First-principles data

compound & symmetry & system & expt. & theory & remark & result \\
\hline
rutile-type TaO₂ & - & - & - & DFT (PBE) & - & density of states N(E) averaged over approximately EF ± 0.2 eV 0.388 states/eV per atom \\
Sn₂Ge₂P₂IBr & - & two-dimensional crystal, -1.5% biaxial strain in its plane & - & PET-OMAD-S (machine-learned potential) & - & E_strain 2.318 meV per atom; mean normal membrane stress (tension positive) -1.167 N/m \\
NbTi₃O₈ & P2/m & +1% biaxial strain in the (010) plane & - & GFN1-xTB (tight binding) & - & mean atomic volume 9.6 A^3/atom \\
columbite TiO₂ & - & +1.6% uniaxial strain along [001] & unstrained TiO2 (phase not stated): refractive index 2.9 (at 488 nm, 298 K); unstrained TiO2 (rutile, P42/mnm): electronic permittivity 7.37 (weighted mean over directions) & DFT (PBEsol) & - & lowest zone-centre optic mode frequency (negative when imaginary) 141.9 cm⁻¹; average high-frequency dielectric constant 7.583; direction-averaged n(0) 2.754 \\
SnSSe & - & two-dimensional crystal & - & revPBE & doubtful & VBM depth below vacuum 5.60 eV \\
TaNb₂CN₂ & Imm2 & +3% biaxial strain in the (001) plane, other dimensions held & - & r2SCAN meta-GGA & - & density of states N(E) averaged over approximately EF ± 0.2 eV 0.295 states/eV per atom; E_strain 42.76 meV per atom; half-trace of the in-plane stress tensor (compression negative) 19.66 GPa \\
ZrCo₆Si₆ & P6/mmm & - & - & MACE-MPA-0 (machine-learned potential) & - & elastic constant C44 90.63 GPa; νH 0.277; polycrystalline P-wave velocity 7.273 km/s; polycrystalline transverse sound velocity 4.038 km/s; Debye temperature ΘD from the average sound velocity 584.0 K \\
PtCuAsS2 & Cmc21 & -2.4% uniaxial strain along [010] & unstrained PtCuAsS2 (Cmc21): volume 17.45 Å³/atom (diffraction) & PET-MAD-S 1.6 (machine-learned potential) & - & mean atomic volume 17.5 A^3/atom \\
Cs₂AgInBr₃Cl₃ & Cmcm & - & - & DFT (PBE) & doubtful: it includes the strain energy of another functional's geometry & configurational energy (Fmm2 ordering taken as zero) 14.29 meV per atom \\
Pt₅NiGe₃Si & Amm2 & +2.25% shear strain between [010] and [100] & - & DFT (PBE) & - & density of states N(E) averaged over approximately EF ± 0.2 eV 0.404 states/eV per atom; E_strain 1.345 meV per atom; shearing stress 1.254 GPa \\
Cu3Au-type VPt₃ & - & - & - & AM05 & - & calculated bandgap 0.00 eV \\
Ge₅Si₃ & P3m1 & +1.2% biaxial strain in the (0001) plane & - & r2SCAN meta-GGA & - & E_strain 3.654 meV per atom; half-trace of the in-plane stress tensor (compression negative) 2.354 GPa \\
lonsdaleite (C) & P6₃/mmc & +1.6% biaxial strain in the (0001) plane, other dimensions held & unstrained C (diamond, Fd-3m): band gap 5.4 eV (300 K) & PBE0@PBE & - & calculated bandgap 5.16 eV \\
Hf₂SnSiO₈ & I4̄m2 & -1.5% biaxial strain in the (110) plane & - & r2SCAN meta-GGA & - & E_strain 5.586 meV per atom; half-trace of the in-plane stress tensor (compression negative) -4.838 GPa \\
WVS₃Se & P3m1 & - & - & DFT (PBE) & doubtful: it includes the strain energy of another functional's geometry & E_form -0.80 eV atom⁻¹ \\
AuTe₂Cl & Cmcm & +0.5% uniaxial strain along [100] & - & PBE+D3(BJ) & doubtful & density of states N(E) averaged over approximately EF ± 0.2 eV 0.121 states/eV per atom \\
Ga₂CS & R3m & - & - & r²SCAN+D3(BJ) & - & lowest zone-centre optic mode frequency (negative when imaginary) 104.1 cm⁻¹ \\
hexagonal BN & - & +1.5% biaxial strain in the (0001) plane & - & GFN1-xTB (tight binding) & - & average electron effective mass 0.72 m_0 \\
TiTaAl2 & Cmmm & - & - & DFT (PBEsol) & - & E_form -0.33 eV atom⁻¹ \\
YInSiGeO7 & P1 & - & - & DFT (PBE) & doubtful & orientationally averaged effective hole mass (harmonic average) 2.070 m_0 \\
NiMn₂SnO₆ & R3 & - & - & DFT (PBE) & not the ground state & highest spin moment of any atom 4.117 Bohr magnetons \\
TiPdGe & P6̄2m & -1% biaxial strain in the (0001) plane & - & DFT (PBE) & - & density of states N(E) averaged over approximately EF ± 0.2 eV 0.533 states/eV per atom; E_strain 1.967 meV per atom; half-trace of the in-plane stress tensor (compression negative) -1.831 GPa \\
Al₄PAs₃ & P4̄3m & - & - & PET-OMat-S (machine-learned potential) & - & mean atomic volume 22.8 A^3/atom \\
wurtzite CuCl & - & - & volume 21.25 Å³/atom (diffraction) & PET-MAD-S 1.6+D3(BJ) (machine-learned potential) & - & mean atomic volume 18.8 A^3/atom \\